First-principles data

We ran HSE06 on P on the N site (next to 3 Mo and 3 W) in WMo<sub>2</sub>CrN<sub>4</sub> (No. 187) (1 in 16) (remark: doubtful: the cells may differ in a second way, such as a distortion that only some of them made, so their differences needn't come from the stated change) and found that its DOS within ~0.4 eV of E<sub>F</sub> is 0.361 states/eV per atom.
When Au substituting for Ag in Mo7Ag (C2/m) (1 in 4) is calculated with r2SCAN, the DOS within ~0.4 eV of E<sub>F</sub> is 0.672 states/eV per atom.
When a neutral In vacancy (next to 1 Ga, 7 In and 5 Mg) in Mg<sub>6</sub>In<sub>8</sub>Ga (No. 148) (30-atom cell, from the pure elements) is calculated with r2SCAN (remark: doubtful: it includes the strain energy of another functional's geometry), the defect formation energy is 0.24 eV.
We ran r2SCAN on LaRhBN (001) (No. 129) (22.4 Å film) and found that its specific surface energy is 1.05 J m⁻².
When L10 VPt is calculated with r2SCAN, the lattice parameter along the a axis is 2.684 angstrom, the c-axis length is 3.887 angstrom, the crystallographic density D<sub>x</sub> is 14.59 g/cc, the mean nearest-neighbor separation is 2.684 angstrom and the shortest nearest-neighbor distance is 2.684 angstrom. Measurements on VPt (P4/mmm) find a = 2.694, c = 3.88 Å (diffraction).
We ran HSE06 on a neutral N vacancy in K<sub>2</sub>TiWN<sub>4</sub> (No. 82) (40-atom cell) and found that its calculated max. energy gap near E<sub>F</sub> is 2.072 eV, its calculated HOMO-LUMO energy gap ΔE<sub>HL</sub> is 0.466 eV, its total spin magnetic moment of the cell is 1 μB and its largest local spin magnetic moment μ<sub>spin</sub> is 0.196 μB.
When Li<sub>4</sub>BaBi<sub>2</sub> (No. 166) is calculated with LDA, the calculated minimum vertical band gap is 0.650 eV.
We ran MACE-MPA-0 (machine-learned potential) on the (11-20) surface of MgCd2Sn2Se5 (R3m) (4.1 Å film) and found that its specific surface energy is 0.10 J m⁻².
When ScVO<sub>4</sub> (No. 63) is calculated with LDA, the calculated energy gap is 2.97 eV. As measured, ScVO4 (I41/amd) has an optical gap of 3.49 eV (77 K, lowest band of the luminescence excitation spectrum).
When Lu on the Ba site in Ba<sub>3</sub>W<sub>2</sub>O<sub>9</sub> (No. 167) (1 in 6) is calculated with r2SCAN+D3(BJ)-ATM, the total spin magnetic moment of the cell is 1 μB and the largest local spin magnetic moment μ<sub>spin</sub> is 0.200 μB.
We ran PBEsol on NiAg2Zn5 (I4/mmm) (remark: without LO-TO splitting) and found that its highest Γ-point phonon frequency is 207 cm-1.
When the (100) surface of Rh2In2Sn (P4/mbm) (7.1 Å film) is calculated with r2SCAN, the E<sub>vac</sub> − E<sub>F</sub> is 4.53 eV.
We ran r2SCAN on the (100) surface of W4Mn (I4/m) (3.4 Å film) and found that its net magnetic moment μ is 0.64 Bohr magnetons per atom.
We ran mBJ on BaSrYTaO<sub>6</sub> (No. 82) (remark: doubtful) and found that its hole conductivity effective mass (directional harmonic mean) is 3.528 m₀.
When Ta<sub>6</sub>RhPt<sub>5</sub> (No. 71) is calculated with PET-OMat-S (machine-learned potential) (remark: without LO-TO splitting), the highest Γ-point phonon frequency is 194 cm-1.
We ran r2SCAN+rVV10 on a neutral S vacancy (site 2 of 3) in WMo<sub>3</sub>S<sub>3</sub>Te<sub>5</sub> (No. 6) (24-atom cell, from the pure elements) and found that its defect formation energy is 3.64 eV.
We ran HSE06 on Ga<sub>7</sub>As<sub>4</sub>Sb<sub>3</sub> (No. 1) and found that its calculated max. energy gap near E<sub>F</sub> is 0.607 eV and its calculated HOMO-LUMO energy gap ΔE<sub>HL</sub> is 0.607 eV.
We ran r2SCAN+D3(BJ) on a neutral Li interstitial in In4Se3S (Pmm2) (32-atom cell, from the pure elements) (remark: doubtful) and found that its defect formation energy is -0.66 eV.
We ran r2SCAN on RbHS (100) (No. 63) (9.8 Å film) and found that its conduction band minimum below the vacuum level is 1.00 eV.
When Sr<sub>2</sub>Sn<sub>2</sub>Bi (No. 65) is calculated with r2SCAN, the lattice parameter along the a axis is 4.550 angstrom, the lattice parameter b is 16.01 angstrom, the c-axis length is 4.639 angstrom, the crystallographic density D<sub>x</sub> is 6.111 g/cc, the mean nearest-neighbor separation is 3.153 angstrom and the shortest nearest-neighbor distance is 2.855 angstrom.
We ran r2SCAN on MgPb<sub>2</sub>S<sub>3</sub> (No. 164) and found that its mean atomic volume is 23.6 Å^3/atom.
When V<sub>4</sub>Mo<sub>2</sub>MnFe (No. 25) is calculated with PBEsol, the mean atomic volume is 12.7 Å^3/atom.
We ran BLYP on a neutral interstitial O atom in Pd<sub>5</sub>Cu<sub>4</sub> (No. 139) (27-atom cell, Cu-rich) (remark: doubtful: it includes the strain energy of another functional's geometry) and found that its defect formation energy is 0.78 eV.
We ran r2SCAN on Sc on the Y site (14-fold site) in MgY<sub>4</sub>Zn<sub>2</sub>Al (No. 166) (1 in 16) and found that its substitutional energy is 0.19 eV.
When VMo<sub>3</sub>Ga<sub>2</sub>C<sub>2</sub> (11-20) (No. 156) (7.5 Å film) is calculated with PBEsol, the specific surface energy is 2.64 J m⁻².
When Ni on the Co site (next to 6 Co, 2 Ge and 3 Si) in Co<sub>7</sub>Ge<sub>3</sub>Si (No. 156) (1 in 21) is calculated with r2SCAN+rVV10 (remark: doubtful), the total spin magnetic moment of the cell is 17.76 μB.
We ran HSE06 on Cd on the In site in pyrochlore-type In<sub>2</sub>Si<sub>2</sub>O<sub>7</sub> (1 in 8) and found that its calculated max. energy gap near E<sub>F</sub> is 3.374 eV, its calculated HOMO-LUMO energy gap ΔE<sub>HL</sub> is 0.000 eV, its total spin magnetic moment of the cell is 1 μB and its largest local spin magnetic moment μ<sub>spin</sub> is 0.134 μB.
We ran v2-sregTM on a slab cut parallel to the (100) plane of RuRh<sub>3</sub> (about 8 Å thick, with Os for the outermost Ru) and found that its DOS within ~0.2 eV of E<sub>F</sub> is 1.567 states/eV per atom.
When BaAg<sub>2</sub>SnS<sub>3</sub>Se (No. 1) is calculated with MACE-MPA-0 (machine-learned potential), the G<sub>H</sub> is 14.04 GPa, the VRH Young's modulus is 36.55 GPa, the ν (Hill average) is 0.301, the speed of sound (longitudinal, polycrystalline) is 3.134 km/s, the v<sub>t</sub> (polycrystal) is 1.672 km/s and the elastic Debye temperature θ<sub>D</sub> is 186.0 K.
We ran r2SCAN+SOC on a neutral Se-on-Zn antisite (site 3 of 5) in HgZn<sub>5</sub>Se<sub>3</sub>Te<sub>3</sub> (No. 156) (36-atom cell, from the pure elements) (remark: doubtful: it includes the strain energy of another functional's geometry) and found that its defect formation energy is 2.68 eV.
We ran HISS on Mg<sub>3</sub>S<sub>2</sub>Se (010) (No. 71) (10.6 Å film) and found that its calculated minimum vertical band gap is 4.078 eV.
When A15 Cr<sub>3</sub>Ru (No. 223) is calculated with SevenNet-0 (machine-learned potential), the mean atomic volume is 12.4 Å^3/atom.